{"formula": "Cs5P5Se12", "sg": "P-4", "xc": "LAK", "average volume per atom [Å^3/atom]": 35.2, "measured": "volume = 33.46 Å³/atom (292 K, diffraction)"}
{"formula": "ScNi", "sg": "Pm-3m", "xc": "B3LYP", "cell length a [angstrom]": 3.176, "measured": "a = 3.171 Å (CsCl type)"}
{"formula": "CrOCl", "sg": "Pmmn", "xc": "r²SCAN+D3", "elastic tensor component C33 [GPa]": 31.6, "elastic tensor component C44 [GPa]": 12.7, "elastic tensor component C66 [GPa]": 62.1}
{"formula": "2H-GaS", "xc": "BLYP", "remark": "it relaxed far from the starting structure", "computed minimum direct energy gap [eV]": 1.90, "measured": "smallest direct gap = 3.05 eV (hexagonal)"}
{"formula": "CoGa2O4", "sg": "Imma", "case": "at the r2SCAN+D4 geometry", "xc": "HSE", "remark": "on the structure from r²SCAN+D4", "electronic part of the relative permittivity (εel)": 3.89}
{"formula": "Pb3BiV3O12", "sg": "Cc", "xc": "PBE0", "E_form [eV atom⁻¹]": -1.99}
{"formula": "C15 ScCo2", "xc": "BEEF-vdW", "net magnetization [μB/atom]": 0.63}
{"formula": "Li2WO3(TeO3)", "sg": "P21/c", "xc": "HSEsol", "computed energy band gap [eV]": 4.82}
{"formula": "thortveitite-type Mn2P2O7", "sg": "C2/m", "xc": "HSEsol", "remark": "in its own antiferromagnetic order", "net magnetization [μB/atom]": 0.00}
{"formula": "rock-salt VO", "sg": "Fm-3m", "xc": "r²SCAN", "remark": "in its own antiferromagnetic order", "net magnetization [μB/atom]": 0.00}
{"formula": "rock-salt LaSe", "xc": "vdW-DF-cx", "E_form [eV atom⁻¹]": -2.04, "measured": "formation enthalpy = -398.5 kJ/mol (298 K)"}
{"formula": "ErSi", "sg": "Cmcm", "xc": "r²SCAN", "cell length a [angstrom]": 4.221, "lattice constant b [angstrom]": 10.402, "length of lattice vector c [angstrom]": 3.795, "measured": "a = 4.195, b = 10.353, c = 3.779 Å (diffraction, on the paper's own axes)"}